Calculated properties

| Crystal | Space group | System | Theory | Remark | Result | experiment |
|---|---|---|---|---|---|---|
| Pt2S3Te | No. 2 | P = 2 GPa | SevenNet-l3i5 (machine-learned potential) | doubtful: it relaxed to a cell whose proportions differ from the given one's by over 8% | volume per atom 20.9 Å³/atom | - |
| AsB3InP3 | No. 8 | +1% (001) biaxial strain, out-of-plane dimension fixed | hybrid DFT (HSE06) | - | calculated band gap E_g 0.64 eV | - |
| Mg2Hg6S5Se3 | P3m1 | +2.4% biaxial strain in the (11-20) plane, other dimensions held | DFT (r2SCAN) | - | total energy per atom referenced to zero strain 10.65 meV per atom; average in-plane stress (tensile positive) 2.619 GPa | - |
| Mo7Nb | No. 123 | P = 10 GPa | revTPSS | - | density of electronic states g(E) within roughly 0.2 eV on either side of the Fermi level 0.526 states/eV per atom | - |
| CuNiY | No. 51 | +2% biaxial strain parallel to (100) | DFT (r2SCAN) | - | unit-cell edge length a 3.926 Å; b-axis lattice constant 3.776 Å; length of lattice vector c 7.262 Å; crystal density 6.513 g/cm3; mean NN distance 2.533 Å; minimum first-shell coordination distance d_min of Y 2.936 Å | - |
| Nb2PtNi3 | Pmm2 | - | vdW-DF-cx | - | density of electronic states g(E) within roughly 0.2 eV on either side of the Fermi level 0.710 states/eV per atom | - |
| TiPt5P | P4/mmm | +3% biaxial strain in the (001) plane | PET-OMat-S (machine-learned potential) | - | volume per atom 15.9 Å³/atom | - |
| InRh2U2 | No. 127 | - | DFT (r2SCAN) | doubtful | volume per atom 21.1 Å³/atom | - |
| MnPt9Sc2 | No. 139 | I4/mmm configuration, 56% heteroatomic pairs | DFT (r2SCAN) | - | crystal density 16.97 g/cm3; mean NN distance 2.783 Å; unit-cell edge length a 5.602 Å; length of lattice vector c 23.70 Å | - |
| AsLa4SnTe2 | No. 10 | - | BEEF-vdW | - | density of electronic states g(E) within roughly 0.2 eV on either side of the Fermi level 0.408 states/eV per atom | - |
| scheelite-type LuVO4 | I41/a | +1.5% shear strain between [001] and [100] | DFT (r2SCAN) | - | harmonic mean of the directional hole effective masses 2.111 m₀; total energy per atom referenced to zero strain 0.499 meV per atom; shear stress τ 0.957 GPa | - |
| Ge2LiP3 | No. 44 | - | DFT (PBEsol) | - | volume per atom 20.2 Å³/atom | - |
| ZrSi5CGe5 | P3m1 | - | DFT (PBEsol) | - | density of electronic states g(E) within roughly 0.4 eV on either side of the Fermi level 0.488 states/eV per atom | - |
| Al5CoNi4 | No. 123 | - | DFT (PBEsol) | - | calculated band gap E_g 0.00 eV | - |
| Sc4RhCu2In | R-3m | at 16 GPa | SG4 | - | calculated band gap E_g 0.00 eV | - |
| Ge4HfNi4Zr2 | No. 71 | -0.5% [100] uniaxial strain | PBEsol+DMFT | - | calculated band gap E_g 0.00 eV | - |
| C20H17N3O3 | No. 1 | P = 0.5 GPa | r2SCAN+D3(BJ) | - | volume per atom 9.0 Å³/atom | C20H17N3O3 (P1) at ambient pressure: volume 10.45 Å³/atom (293 K, diffraction) |
| Mg2NSc | No. 166 | same cell size and shape as Mg2InN | PET-OMat-S (machine-learned potential) | - | elastic modulus C44 23.06 GPa; Poisson's ratio (Hill) 0.298; polycrystalline longitudinal sound velocity 6.595 km/s; transverse elastic wave velocity in the polycrystal 3.535 km/s; Debye temperature derived from elastic moduli 454.4 K | - |
| AsF6LiRb2 | No. 225 | ε = -3.6% along [001], all other strain components zero | DFT (r2SCAN) | - | total energy per atom referenced to zero strain 4.507 meV per atom; σ_uniaxial (tensile > 0) -2.985 GPa | - |
| Ti2NiCd5 | I4/mmm | - | AM05 | - | density of electronic states g(E) within roughly 0.2 eV on either side of the Fermi level 0.804 states/eV per atom | - |
| PtFe2CoNi | P4mm | - | DFT (PBEsol) | - | magnetic moment per atom 1.61 μB per atom | - |
| ZrSnPtSe6 | P3m1 | +1% biaxial strain in the (0001) plane | DFT-LDA | - | volume per atom 22.7 Å³/atom | - |
| Ga2SSb2Se5 | No. 8 | +0.75% [001] uniaxial strain | HSE06+D3 | - | volume per atom 24.7 Å³/atom | - |
| Al2As3Ga2Sb | No. 156 | - | DFT (r2SCAN) | - | harmonic mean of the directional hole effective masses 0.218 m₀ | - |
| IrSn2 | No. 225 | +1.5% biaxial strain parallel to (110) | DFT-LDA | - | calculated band gap E_g 0.00 eV | unstrained IrSn2 (Fm-3m): band gap 0 eV (a metal, no gap) |
| Cs4Pb4I3Cl9 | Pm | +2% biaxial strain in the (100) plane | M05-2X | - | calculated band gap E_g 5.87 eV | - |
| FeLi4N2 | No. 71 | - | DFT (PBEsol) | - | E_f -0.32 eV atom⁻¹ | - |
| Bi2CN2O2 | P-3m1 | - | GW (G₀W₀@r2SCAN) | - | calculated minimum vertical band gap 3.215 eV; optical transition energy (median) 6.409 eV | - |
| Sc5Pt4Hg | P4/mmm | - | DFT (r2SCAN) | - | density of electronic states g(E) within roughly 0.2 eV on either side of the Fermi level 0.553 states/eV per atom | - |
| AlHf3Ru4 | No. 166 | - | DFT (PBEsol) | - | B_0 216 GPa | - |
| CuLa3PbS7 | No. 173 | - | hybrid DFT (HSE06) | - | volume per atom 23.9 Å³/atom | - |
| Mg5CrNi2O8 | P4/mmm | - | MS-B86bl | - | magnetic moment per atom 0.45 μB per atom | - |